{"formula": "Li3Al5Te8", "sg": "P1", "xc": "r²SCAN+rVV10", "enthalpy of formation [eV atom⁻¹]": -0.64}
{"formula": "rocksalt InN", "sg": "Fm-3m, #225", "xc": "DFT-r2SCAN", "enthalpy of formation [eV atom⁻¹]": 0.07, "measured": "InN (P63mc): formation enthalpy = -0.104 eV/atom (298 K)"}
{"formula": "LiBaCaNbO5", "sg": "P4/nmm, #129", "xc": "DFT-HSE06", "enthalpy of formation [eV atom⁻¹]": -2.80}
{"formula": "NbV3O10", "sg": "P21, #4", "xc": "DFT-r2SCAN", "enthalpy of formation [eV atom⁻¹]": -2.57}
{"formula": "ordered Hg0.25Zn2.75Ga0.5Al0.5S4Cl", "sg": "P-4, #81", "xc": "r²SCAN+rVV10", "enthalpy of formation [eV atom⁻¹]": -1.03}
{"formula": "Ta8W7Au6", "sg": "C2/m, #12", "xc": "DFT-r2SCAN", "enthalpy of formation [eV atom⁻¹]": -0.06}
{"formula": "CuAl", "sg": "Pm-3m, #221", "xc": "DFT-r2SCAN", "enthalpy of formation [eV atom⁻¹]": -0.17, "measured": "CuAl (C2/m): formation enthalpy = -9.8 kcal/mol (298 K)"}
{"formula": "Pt3Au", "sg": "P4/mmm, #123", "xc": "DFT-r2SCAN", "enthalpy of formation [eV atom⁻¹]": 0.01}
{"formula": "CoNi2", "sg": "Immm", "xc": "DFT-r2SCAN", "enthalpy of formation [eV atom⁻¹]": -0.01}
{"formula": "Ag2CuSbS4", "sg": "I-42m", "xc": "DFT-r2SCAN", "enthalpy of formation [eV atom⁻¹]": -0.20}
{"formula": "Cs2AuH2", "sg": "P21/m", "xc": "r²SCAN+rVV10", "enthalpy of formation [eV atom⁻¹]": -0.27}
{"formula": "orthorhombic CuTe", "xc": "r²SCAN+rVV10", "enthalpy of formation [eV atom⁻¹]": -0.07, "measured": "formation enthalpy = -23.6 kJ/mol (powder, 298 K, emf)"}